{"compound": "(100)-oriented orthorhombic NiGe surface", "system": "10.7 Å film", "method": "revPBE", "density of electronic states g(E) within roughly 0.2 eV on either side of the Fermi level [states/eV per atom]": 0.440}
{"compound": "alpha-ZrSi", "space_group": "Pnma", "system": "(010) surface, 7.6 Å film", "method": "DFT (LDA)", "density of electronic states g(E) within roughly 0.2 eV on either side of the Fermi level [states/eV per atom]": 0.491}
{"compound": "TiCoSi", "space_group": "P31m", "system": "neutral Co_Si defect (next to 6 Co and 3 Ti), 27-atom cell, from the pure elements", "method": "DFT (r2SCAN)", "formation energy [eV]": 2.24}
{"compound": "B2CTe", "space_group": "P3m1", "method": "rev-vdW-DF2", "ΔHf [eV per atom]": 0.78}
{"compound": "Hf3TiO8", "space_group": "P-43m", "method": "DFT (PBE)", "atomic volume [Å³ per atom]": 10.9}
{"compound": "Si3CGe2", "space_group": "Cm", "system": "neutral Ge_Si defect (next to 1 C), 30-atom cell", "method": "DFT (PBEsol)", "density of electronic states g(E) within roughly 0.4 eV on either side of the Fermi level [states/eV per atom]": 0.100}
{"compound": "matlockite-type BaFI", "space_group": "P4/nmm", "system": "(100) surface, 4.6 Å film", "method": "DFT (PBEsol)", "CBM depth below vacuum [eV]": 2.27}
{"compound": "CuPt-ordered InGaSb2", "method": "DFT (r2SCAN)", "unit-cell edge length a [Å]": 4.488, "unit-cell parameter c [Å]": 22.09}
{"compound": "(101)-oriented CuO surface", "space_group": "P42/mmc", "system": "5.1 Å film", "method": "PBE+D3(BJ)", "remark": "doubtful: it includes the strain energy of another functional's geometry", "γ_surf [J m-2]": 0.86}
{"compound": "InSc2BN4", "space_group": "Cm", "method": "HSEsol", "calculated direct gap Eg,dir [eV]": 1.872}
{"compound": "(10-10)-oriented K5AuSb2 surface", "space_group": "R-3m", "system": "6.9 Å film", "method": "DFT (PBE)", "γ_surf [J m-2]": 0.34}
{"compound": "Pt3PdBi7Sb", "space_group": "R3", "method": "MACE-MPA-0 (machine-learned potential)", "bulk modulus [GPa]": 80}
{"compound": "(010)-oriented HfTiO4 surface", "space_group": "P21212", "system": "5.1 Å film", "method": "PBE+U", "calculated direct gap Eg,dir [eV]": 3.193}
{"compound": "Ca2AuAs", "space_group": "Immm", "system": "Na_Ca defect, under -3% of biaxial strain in the (110) plane (on the ordered crystal's own axes), 25% Na", "method": "DFT (PBE)", "calculated gap between the highest occupied and lowest unoccupied levels [eV]": 0.000}
{"compound": "RbHgF3", "space_group": "Pm-3m", "method": "RPBE", "longitudinal sound speed in the polycrystalline material [km/s]": 3.686, "transverse sound velocity vt of the polycrystalline aggregate [km/s]": 1.720, "Debye temperature (elastic) [K]": 211.6}
{"compound": "(010)-oriented LiSr2Ge3 surface", "space_group": "Pnnm", "system": "11.7 Å film", "method": "DFT (r2SCAN)", "remark": "doubtful: it includes the strain energy of another functional's geometry", "γ_surf [J m-2]": 0.40}
{"compound": "TaFePtNi", "space_group": "P4mm", "system": "Pd_Pt defect, 25% Pd", "method": "DFT (PBE)", "unit-cell edge length a [Å]": 2.775, "unit-cell parameter c [Å]": 7.338, "⟨d⟩ from the doped site to its 12 NNs [Å]": 2.778, "per-atom volume change ΔV/V0 [%]": -0.108}
{"compound": "(001)-oriented MgGeO3 surface", "space_group": "C2/m", "system": "18.7 Å film", "method": "HSE06@PBE", "calculated VBM–CBM gap [eV]": 4.39, "experiment": "bulk MgGeO3 (Pbca): optical gap = 5.68 eV (polycrystal, 295 K, diffuse reflectance)"}
{"compound": "Cd2SnGeO6", "space_group": "R3", "system": "neutral V_Ge defect, 40-atom cell", "method": "DFT (PBE)", "remark": "doubtful: the moment doesn't fit the electron count, so bands are partly filled on this k-mesh", "total spin moment per cell [Bohr magnetons]": 3.871, "highest spin magnetic moment among all atomic sites [Bohr magnetons]": 0.320}
{"compound": "Cu4Al", "space_group": "R-3m", "method": "DFT (PBE)", "unit-cell edge length a [Å]": 2.661, "unit-cell parameter c [Å]": 31.08, "density ρ [g/cm^3]": 7.350, "mean distance to the closest neighbouring atom [Å]": 2.571, "shortest nearest-neighbor distance [Å]": 2.557}
{"compound": "HfSSe", "space_group": "P3m1", "system": "two-dimensional structure, 1 layer", "method": "hybrid DFT (HSE06)", "ionization energy [eV]": 6.22}
{"compound": "Ti2SiGe", "space_group": "P2/m", "system": "under +1.5% of biaxial strain in the (001) plane (on the ordered crystal's own axes)", "method": "DFT (PBE)", "density of electronic states g(E) within roughly 0.4 eV on either side of the Fermi level [states/eV per atom]": 0.637}
{"compound": "Cs2SnI6", "space_group": "Fm-3m", "method": "HSE06@PBE", "calculated VBM–CBM gap [eV]": 0.96}
{"compound": "YScInN3", "space_group": "Imm2", "system": "(010) surface, 9.4 Å film", "method": "hybrid DFT (HSE06)", "ionization energy [eV]": 4.37}